DFT results

According to GW (G0W0 from PBE), Al2 As1 Ga1 P2 [No. 156] (+3% biaxial strain in the (10-10) plane) has a calculated smallest direct gap of 1.541 eV. At the r²SCAN level, ordered Sc0.5Al0.5N [No. 123] shows a calculated smallest direct gap of 1.136 eV. According to GW (G0W0 from PBE), h-magnesium monoxide (+2.25% uniaxial strain along [0001], other dimensions held) has a calculated smallest direct gap of 5.257 eV. In the lab, unstrained MgO (magnesia, Fm-3m) shows a band gap of 7.8 eV. According to LDA, 2H-tungsten(IV) selenide [No. 194] has a calculated smallest direct gap of 1.555 eV. When WSe2 (P63/mmc) is measured, the smallest direct gap is 1.69 eV (0 K, reflectance of the A exciton).